First-principles data

With DFT-r2SCAN, we obtain for the (100) surface of PdNiGeSi (Pmn21) (5.1 Å film) (remark: doubtful) a D(E) averaged from about 0.2 eV below to about 0.2 eV above EF of 0.408 states/eV per atom.
With DFT-r2SCAN, we obtain for substitutional Pb on the Al site in perovskite Ti3AlC (14.3% Pb doping) an a of 4.183 Å, an average of the 12 shortest interatomic distances from the doping site of 3.025 Å and a change in average atomic volume of 0.892 %.
With PET-OMat-S (machine-learned potential), we obtain for a neutral Hf vacancy in HfZrC2 (R-3m) (28-atom cell, from the pure elements) an E_f of 9.03 eV.
With DFT-r2SCAN, we obtain for a neutral vacant La site in rhombohedral RbLaS2 (R-3m, no. 166) (28-atom cell, chemical potentials of the pure elements) (remark: doubtful: it includes the strain energy of another functional's geometry) an E_f of 11.07 eV.
Calculations on a freestanding sheet of rhombohedral GeSb2Se2Te2 (R3m, no. 160) (layer count 1) with DFT-PBE (remark: doubtful: it includes the strain energy of another functional's geometry) yield a formation enthalpy of -0.16 eV per atom.
Calculations on the orthorhombic PtPdAuIn (110) surface (Pmm2, no. 25) (9.5 Å thick layer) with DFT-PBEsol yield a D(E) averaged from about 0.2 eV below to about 0.2 eV above EF of 0.392 states/eV per atom.
With DFT (LDA), we obtain for the MnP-type palladium monosilicide (010) surface (5.2 Å thick layer) a work function of 4.74 eV.
Calculations on rhombohedral PtCoOSe (R3m, no. 160) with DFT-PBEsol yield a formation enthalpy of -0.34 eV per atom.
Calculations on the hexagonal HfSe (11-20) surface (P-6m2, no. 187) (5.2 Å thick layer) with rSCAN (remark: doubtful) yield a D(E) averaged from about 0.2 eV below to about 0.2 eV above EF of 0.758 states/eV per atom.
Calculations on substitutional Bi on the Se site (next to 3 W) in hexagonal WMoSe4 (P-6m2, no. 187) (on 1 of 16 sublattice sites) with PBE+D3(BJ) (remark: doubtful: the moment doesn't fit the electron count, so bands are partly filled on this k-mesh) yield a total magnetic moment per cell of 0.707 Bohr magnetons and a highest spin moment of any atom of 0.068 Bohr magnetons.
With HSE06@PBE, we obtain for the monoclinic disilver carbonate (001) surface (15.0 Å thick layer) a theoretical minimum direct band gap of 2.232 eV.
Experimentally, HfO2 (phase not stated) has an electron affinity of 2.7 eV. With rev-vdW-DF2, we obtain for the (100) surface of HfO2 (P42/nmc) (14.4 Å film) an electron affinity χ of 2.38 eV.
With DFT-PBEsol, we obtain for the beta-antimony dioxide (001) surface (11.7 Å thick layer) a mean nearest-neighbor separation of 1.980 Å, a vertical distance between the film's topmost and bottommost nuclei of 11.62 Å and a shortest interatomic distance of 1.932 Å.
Calculations on CaCdF4 (P4/mmm) with DFT-PBE yield a Γ-point frequency of the computational cell's topmost phonon branch of 378.0 cm-1.
In the lab, HfAl (Cmcm) shows a formation enthalpy of -79.79 kJ/mol (direct synthesis calorimetry). With DFT-PBE, we obtain for hexagonal HfAl (P-6m2, no. 187) a formation enthalpy of -0.20 eV per atom.
With DFT-r2SCAN, we obtain for the orthorhombic GaAl4Sb5 (100) surface (Imm2, no. 44) (8.7 Å thick layer) an E_vac − E_VBM of 5.04 eV.